## Ge7 O40 Sn24 Ti1 (P1, triclinic)
r2SCANh results
calculated band gap: 2.41 eV

## Se1 Si2 (Pmmn, orthorhombic)
DFT-r2SCAN results
bulk modulus: 32 GPa

## Co5 Fe4 (I4/mmm, tetragonal)
DFT-r2SCAN results
density: 8.42 g/cm³
energy above competing phases: -2 meV/atom
cohesive energy: 4.90 eV/atom
states at Fermi level: 0.33 per eV per atom

## Mg1 Pd1 Y4 (F-43m, cubic)
DFT-r2SCAN results
formation energy: -0.37 eV per atom

## V6CrSi (Pm-3), (221) surface
DFT-r2SCAN results
surface energy: 2.77 J/m²

## V2WMo (Fm-3m)
DFT-r2SCAN results
mean linear thermal expansion at 300 K in the full quasi-harmonic approximation by r2SCAN: 6.6 10⁻⁶/K
share of the positive part of the expansion at 300 K that modes with a negative Grüneisen parameter cancel, by r2SCAN: 0.00 %

## Ag2 Ba1 Te2 (Pnma, orthorhombic)
DFT-HSE06 results
calculated band gap: 1.48 eV

## Bi2 Br1 O4 Pr1 (P4/mmm, tetragonal)
DFT-HSE06 results
volume: 18.3 Å³ per atom
expt.: volume 17.89 Å³/atom (diffraction)

## B4 Co4 Mg1 Sc1 (P4/mmm, tetragonal)
DFT-r2SCAN results
density: 5.86 g/cm³
energy above competing phases: 21 meV/atom
cohesive energy: 5.32 eV/atom
states at Fermi level: 0.45 per eV per atom

## TlYTe4 (P4/nbm)
a search for surface states (r2SCAN+rVV10) results
remark: a narrow gap among heavy atoms, without spin-orbit coupling
calculated reach of empty surface states into the gap: 0.00 eV
calculated reach of filled surface states into the gap: 0.02 eV
calculated part of the gap that surface states fill: 0.02 eV

## CdZnS2 (P-4m2), neutral Zn vacancy, Zn-rich
DFT-r2SCAN results
formation energy: 4.52 eV

## Cu1 Ge3 Y2 (Fmmm, orthorhombic), dilute Pb dopant
DFT-r2SCAN results
heat of solution of Pb: 1.46 eV
heat of solution of Pb at saturation: 1.46 eV
change of volume by one atom of Pb: 8.8 Å³

## Cs2NaMoCl6 double perovskite (Fm-3m, cubic)
r2SCAN+U+rVV10 results
bulk modulus: 27 GPa

## åkermanite-type Ba2MnGe2O7
DFT-r2SCAN results
bulk modulus: 79 GPa

## Zr2SeS2 (C2/m)
r2SCAN+rVV10 results
elongation of the equilibrium shape: 1.01
flatness of the equilibrium shape: 1.169
share of the equilibrium shape on its main form of face: 50 %
mean surface energy of the equilibrium shape: 0.74 J/m²
formation energy of a 5 nm particle: -1.649 eV per atom
sphericity of the equilibrium shape: 0.87

## Pt1 Si3 Sr1(100) surface (I4mm, tetragonal)
DFT-r2SCAN results
surface energy: 0.96 J/m²

## Bi11 O38 Sb1 Sr8 (P2, monoclinic)
r2SCANh results
formation energy: -1.60 eV per atom

## Ti3P-type Nb3Si (P4_2/n, tetragonal)
DFT-r2SCAN results
formation energy: -0.48 eV per atom

## BaW2O6 (C2/m)
HSE06 with spin-orbit coupling where it matters, at 300 K results
density-of-states mass of the electrons in HSE06: 8.44 mₑ

## NaCu2Al3 (P6/mmm)
DFT-r2SCAN results
shear modulus: 50 GPa
Young's modulus: 122 GPa

## Sc4Ti3O12 (P-1)
DFT-r2SCAN results
bulk modulus: 203 GPa

## B2 Ca1 Rh2(001) surface (Fddd, orthorhombic), slab: large
RPBE results
adsorption energy of O by RPBE: -0.57 eV

## Ca3Ni4As4 (Immm)
DFT-r2SCAN results
volume: 17.6 Å³ per atom

## Ca1 In1(211) surface (Pm-3m, cubic)
r2SCAN+rVV10 results
work function: 3.33 eV

## Mn1 Ni2 (I4_1/amd, tetragonal)
DFT-r2SCAN results
formation energy: -0.19 eV per atom

## SrCo2V2O8 (strontium cobalt vanadate) (I4_1/acd, tetragonal)
r2SCAN+U results
bulk modulus: 93 GPa

## Hf1 O4 Sn1(100) surface (Cmmm, orthorhombic)
HSE06, as a correction to r2SCAN results
electron affinity by HSE06: 4.54 eV
ionisation energy by HSE06: 8.66 eV

## Li2Pt5Si3 (Cmc21)
DFT-r2SCAN results
bulk modulus: 152 GPa

## α-quartz GeO2 (P3121), gap: HSE06
the Bethe-Salpeter equation (on r2SCAN's bands, from HSE06's gap) results
photon energy of the first bright exciton (counted from HSE06's gap): 4.82 eV

## Ag16 Al15 B1 Se24 Te8(1-10) surface (P1, triclinic)
DFT-r2SCAN results
surface energy: 0.40 J/m²

## Li3AgZn (R3m), (0001) surface
DFT-r2SCAN results
adsorption energy of whole NH3 in r2SCAN: -0.71 eV

## ThCr2Si2-type SrCo2Si2
DFT-r2SCAN results
mean energy of a set of vacancies: 2.07 eV